Simulation summary

HfSn3S8 (No. 115), at 6 GPa | r²SCAN+D3(BJ) | cell volume per atom 20.5 Å^3/atom
ordered Al2.5In0.5GaNAs3 (No. 6) | DFT-PBEsol | mass per unit volume 4.599 g/cc | average nearest-neighbor distance ⟨dNN⟩ 2.208 Å | a 5.326 Å | lattice constant b 3.787 Å | lattice constant c 15.52 Å | angle between the a and c axes of the conventional cell 90.65 °
Ti2SiGe (P2/m), +3% biaxial strain in the (001) plane, other dimensions held | DFT-PBE (remark: without LO-TO splitting) | maximum zone-center phonon frequency (no LO-TO splitting) 297 cm-1
In5AlSb6 (No. 71) | DFT-PBE | DOS near EF (about ±0.4 eV) 0.478 states/eV per atom
Sr2FeTaO6 (P4/mmm) | DFT (LDA) | magnetic moment per atom 0.37 μB per atom
HfPtS4 (No. 10) | DFT-HSE06 | computed Eg 1.32 eV
ZrPt2Se6 (No. 164), +2.4% biaxial strain in the (0001) plane | GFN1-xTB (tight binding) (remark: doubtful: it relaxed to a cell whose proportions differ from the given one's by over 8%) | DOS near EF (about ±0.2 eV) 0.847 states/eV per atom | elastic strain energy 8.046 meV per atom | mean in-plane normal stress in the tension-positive convention 2.411 GPa
InTe (R3m), on the lattice of InSe | PBE+D3(BJ) (remark: doubtful) | Voigt–Reuss–Hill shear modulus 18.29 GPa | Hill-averaged Young's modulus 49.90 GPa | elastic constant C11 82.48 GPa | elastic constant C12 45.37 GPa | elastic constant C13 47.39 GPa | elastic constant C33 111.1 GPa
MnCuCd2 (No. 123), +1.2% biaxial strain in the (001) plane | MACE-MPA-0 (machine-learned potential) | cell volume per atom 17.3 Å^3/atom
tantalum nitride (No. 187), on the lattice of WN | DFT-PBE | DOS near EF (about ±0.2 eV) 0.031 states/eV per atom | Voigt–Reuss–Hill shear modulus 280.3 GPa | Hill-averaged Young's modulus 689.0 GPa | elastic constant C11 782.1 GPa | elastic constant C12 272.3 GPa | elastic constant C13 201.1 GPa [experiment: unstrained TaN (hcp): Young's modulus 575.6 GPa]
Ti2V2Si3Pd (Pm), +2% uniaxial strain along [001], other dimensions held | DFT-PBE | computed Eg 0.00 eV
Pb3Sn2Se2Te3 (No. 107), -1.5% uniaxial strain along [110] | DFT-r2SCAN | computed lowest direct band-gap energy E_dir 0.371 eV
fluorite-type AuGa2 | DFT-PBEsol | cell volume per atom 18.8 Å^3/atom [experiment: volume 18.57 Å³/atom (diffraction)]
ScTeCl, nanosheet, -1% uniaxial strain along a shortest lattice vector | DFT-r2SCAN | electron affinity (EA) 4.92 eV
β-Si3N4 (P63/m) | DFT-PBEsol (remark: without LO-TO splitting) | maximum zone-center phonon frequency (no LO-TO splitting) 1041 cm-1 [experiment: highest zone-centre phonon 1047 cm⁻¹ (Raman)]
ordered MoS1.5Se0.5 (No. 156) | DFT-r2SCAN | computed lowest direct band-gap energy E_dir 1.438 eV